Simulation summary

compound & symmetry & case & functional & remark & result & expt. \\
\hline
filled skutterudite CeFe4P12 & - & - & PBE0 & - & mean atomic volume 13.6 Å³/atom & - \\
HgSO$_{4}$ & Pmn2$_{1}$ & - & PBE & - & a 6.547 angstrom; b lattice parameter 5.038 angstrom; c 5.082 angstrom & a = 6.581, b = 4.785, c = 4.821 Å (diffraction, on the paper's own axes) \\
wurtzite-stannite Cu$_{2}$MgSiS$_{4}$ & - & - & r2SCAN+D4 & - & mean atomic volume 18.4 Å³/atom & volume 18.83 Å³/atom (293 K, diffraction) \\
L12 LuPt3 & Pm-3m & - & r2SCAN0 & - & a 4.033 angstrom & a = 4.027 Å (diffraction) \\
blue gold (AuIn$_{2}$) & - & - & LAK & - & isotropic shear modulus 18.3 GPa; polycrystalline elastic modulus E 47.9 GPa; Poisson's ratio of a randomly oriented polycrystal 0.307; stiffness matrix element C11 61.0 GPa; stiffness matrix element C12 31.5 GPa; stiffness matrix element C13 31.5 GPa & - \\
olivine Co$_{2}$SiO$_{4}$ & - & - & r2SCAN+D4 & - & mean atomic volume 10.4 Å³/atom & volume 10.57 Å³/atom (diffraction) \\
Ta2AlC MAX phase & P63/mmc & - & rVV10 & without LO-TO splitting & highest-frequency Γ mode without LO–TO splitting 641 cm-1 & - \\
fluorite-type LaH$_{2}$ & - & - & r2SCAN+D4 & - & E$_{form}$ -0.80 eV per atom & formation enthalpy -208 kJ/mol, or -0.719 eV/atom (298 K) \\
cubic CsSnCl$_{3}$ & - & - & vdW-DF2 & - & E$_{form}$ -1.73 eV per atom & - \\
K$_{2}$SO$_{4}$ & Pnma & - & r2SCAN+D3 & - & highest Γ-point phonon frequency including LO-TO splitting 1194 cm-1 & - \\
KAg$_{2}$PS$_{4}$ & I-42m & - & HSE06+D3 & - & calculated electronic band gap 2.30 eV & band gap 2.92 eV (powder, optical absorption edge) \\
BiCuOSe & P4/nmm & based on the r2SCAN crystal structure & PBE0 & - & calculated direct gap E$_{g}$^dir 1.85 eV & - \\
euclase (BeAlSiO$_{4}$(OH)) & - & - & LDA & - & a 4.584 angstrom; b lattice parameter 14.193 angstrom; c 4.743 angstrom; angle between the a and c axes 100.15 degrees & c = 4.633 Å (euclase, monoclinic, single crystal, 300 K, P21/a setting, single-crystal XRD, on the paper's own axes) \\
Heusler Ni$_{2}$HfAl & Fm-3m & - & optB88-vdW & - & net magnetization 0.00 Bohr magnetons per atom & - \\
alpha-ThC2 & C2/c & - & B3LYP & - & E$_{form}$ -0.38 eV per atom & formation enthalpy -117.2 kJ/mol (monoclinic, 298 K) \\
monoclinic Cu$_{2}$GeS$_{3}$ & - & - & optB86b-vdW & - & isotropic shear modulus 32.6 GPa; polycrystalline elastic modulus E 85.7 GPa; Poisson's ratio of a randomly oriented polycrystal 0.316; stiffness matrix element C11 134 GPa; stiffness matrix element C12 54.5 GPa; stiffness matrix element C13 46.9 GPa & - \\